Compound  Space group  Case  observed  Functional  Remark  Result
KRhTe₂  P3̄m1  (101̄0) facet, 14.1 Å film  -  TM  -  valence band maximum below the vacuum level 4.0 eV
TiV₂Ir  F4̄3m  -  -  DFT (PBEsol)  -  bulk modulus K 232 GPa
LiLuSe2  R-3m  -  -  hybrid DFT (HSE06)  -  modulus of rigidity (Hill average) 28.71 GPa; VRH-averaged elastic modulus E 71.08 GPa; C11 105.1 GPa; C12 26.89 GPa; C13 19.75 GPa; C33 72.04 GPa
Sn₂TeSe₆  -  neutral Sn-on-Se antisite defect (next to 1 Sn and 2 Te) in a sheet, 27-atom cell  -  DFT-LDA  doubtful  electron affinity (EA) 4.9 eV
Ta₂W₅  R3̄m  -  -  hybrid DFT (HSE06)  doubtful: it includes the strain energy of another functional's geometry  E_f -0.1 eV/atom
Nb3Cr  Fm-3m  (110) surface, 6.7 Å film  -  DFT (r2SCAN)  -  workfunction 4.6 eV
ZrRuFeSn  F-43m  (110) surface, 11.1 Å film  -  BEEF-vdW  -  near-Fermi-level density of states (DOS, window half-width ≈ 0.2 eV) 0.667 states/eV per atom; electron spin polarization in an energy window around E_F -48.82 %; maximum local spin moment 2.107 Bohr magnetons
Zr₃MoC₂N₂  Cm  -  -  SevenNet-l3i5 (machine-learned potential)  without LO-TO splitting  ω_max(Γ) 614 1/cm
Hf₂TaNi  P4/mmm  (1 1 0) facet, 6.6 Å film  -  DFT (r2SCAN)  -  E_surf 2.0 J/m²
La₂Ir₂Al₂Ga  C2/m  -  -  DFT (r2SCAN)  -  near-Fermi-level density of states (DOS, window half-width ≈ 0.4 eV) 0.565 states/eV per atom; modulus of rigidity (Hill average) 42.90 GPa; VRH-averaged elastic modulus E 113.1 GPa; enthalpy of mixing ΔH_mix from the C2/m end members La₂Ir₂Al₃ and La₂Ir₂Ga₃ 4.647 meV/atom; ν_VRH 0.319; longitudinal sound velocity v_l (polycrystalline) 4.247 km s⁻¹
Sc₃PTe  P2₁/m  (0 1 0) facet, 5.8 Å film  -  TM  -  near-Fermi-level density of states (DOS, window half-width ≈ 0.2 eV) 1.150 states/eV per atom
Co₃Ni₂Ag  P6̄m2  (112̄0) facet, 6.4 Å film  -  DFT (PBEsol)  -  mean distance to the closest neighbouring atom 2.392 Å; vertical distance between the film's topmost and bottommost nuclei 5.890 Å; shortest interatomic distance 2.322 Å
InAsS₄  I4̄  Cd on the In site, 1 in 5  -  DFT (r2SCAN)  -  substitution energy 1.6 eV
TiV₂Mo  F4̄3m  Ag on the Mo site, 25% Ag  -  DFT (PBEsol)  -  near-Fermi-level density of states (DOS, window half-width ≈ 0.4 eV) 1.322 states/eV per atom
BaCu2O2  I41/amd  Se substituting for O, 1 in 12  -  GW (G0W0 from r2SCAN)  -  theoretical largest spacing between adjacent energy levels near the Fermi level 2.078 eV; theoretical electronic gap between occupied and empty levels 2.078 eV
Sn₅BiSb₄  Fmmm  Si on the Sn site (next to 1 Bi and 5 Sb), 1 in 15  -  DFT (r2SCAN)  -  substitution energy 0.9 eV
vacancy-ordered double perovskite Rb2HfCl6  Fm-3m  (111) surface, 5.8 Å film  -  PET-OMAD-S (machine-learned potential)  -  E_surf 0.0 J/m²
LiAlSe₂  I4̄2d  Ge on the Al site, 10% Ge  undoped LiAlSe2 (Pna21): band gap = 3.6 eV (powder, optical band gap)  DFT (PBEsol)  -  theoretical largest spacing between adjacent energy levels near the Fermi level 1.510 eV; theoretical electronic gap between occupied and empty levels 0.160 eV
Cd₂HfSnO₆  R3  Bi on the Sn site, 1 in 4  -  DFT-LDA  doubtful  net spin magnetisation per cell 0.404 Bohr magnetons; maximum local spin moment 0.072 Bohr magnetons
Zr₃Zn₃N  Fd3̄m  Au on the Zn site (12-fold site), 1 in 12  -  r2SCAN+D3(BJ)-ATM  -  near-Fermi-level density of states (DOS, window half-width ≈ 0.4 eV) 0.602 states/eV per atom
ordered In₀.₂₅Ga₀.₂₅Al₀.₅N  P4̄2c  neutral Ga monovacancy, 32-atom cell  -  vdW-DF-cx  -  theoretical largest spacing between adjacent energy levels near the Fermi level 1.343 eV; theoretical electronic gap between occupied and empty levels 0.000 eV
HfGa2-type TiAl₂  -  Sb on the Ti site, 1 in 8  -  hybrid DFT (HSE06)  -  near-Fermi-level density of states (DOS, window half-width ≈ 0.4 eV) 0.382 states/eV per atom
Ti₂CoNi₃Al₁₀  Amm2  -  -  MACE-MPA-0 (machine-learned potential)  -  modulus of rigidity (Hill average) 83.30 GPa; VRH-averaged elastic modulus E 206.5 GPa; frequency of the highest optical mode at Γ in the computed cell 395.9 1/cm; enthalpy of mixing ΔH_mix from the I4/mmm end members TiNi₂Al₅ and TiCo₂Al₅ -1.498 meV/atom; ν_VRH 0.239; longitudinal sound velocity v_l (polycrystalline) 7.344 km s⁻¹
Ca₃PdAl₃Ge₂  P6̄2m  (101̄0) facet, 18.0 Å film  -  WC  -  theoretical band gap E_g 0.0 eV
Ag₂TeI₄  I4/m  (1 0 0) facet, 16.0 Å film  -  DFT (PBEsol)  -  valence band maximum below the vacuum level 6.0 eV
GdIr2Si2  I4/mmm  Zn substituting for Si, 1 in 10  -  DFT (PBEsol)  not the ground state  lattice parameter along the a axis 4.061 Å; cell parameter along the c axis 9.952 Å; mean dopant–neighbour distance over the 5 closest atoms 2.490 Å; lattice volume change on a per-atom basis 0.696 %
Pt₇Cu  Fm3̄m  Mg on the Pt site (next to 2 Cu and 10 Pt), 1 in 28  -  optB88-vdW  -  near-Fermi-level density of states (DOS, window half-width ≈ 0.4 eV) 1.098 states/eV per atom
FeCoNi₂  P3̄m1  neutral Fe-on-Co antisite defect, 36-atom cell  -  DFT (PBEsol)  -  near-Fermi-level density of states (DOS, window half-width ≈ 0.4 eV) 1.086 states/eV per atom; electron spin polarization in an energy window around E_F -49.99 %; net spin magnetisation per cell 49.6 Bohr magnetons; maximum local spin moment 2.643 Bohr magnetons
CdO  I4/mcm  (1 0 0) facet, 7.6 Å film  CdO (Fm-3m): mean surface energy = 0.5 J/m² (rough surface enthalpy from heat of dissolution of powder, heat of solution calorimetry)  MACE-MPA-0 (machine-learned potential)  -  E_surf 0.5 J/m²
Y₈RuCu₂  C2/m  -  -  DFT (PBEsol)  -  bulk modulus K 60 GPa
BaVAs₂O₈  C2/m  (1 0 0) facet, 8.2 Å film  -  hybrid DFT (HSE06)  -  net magnetic moment μ 0.1 Bohr magnetons per atom
Y4P2TeSe  C2/m  -  -  DFT (r2SCAN)  -  mean atomic volume 25 A^3/atom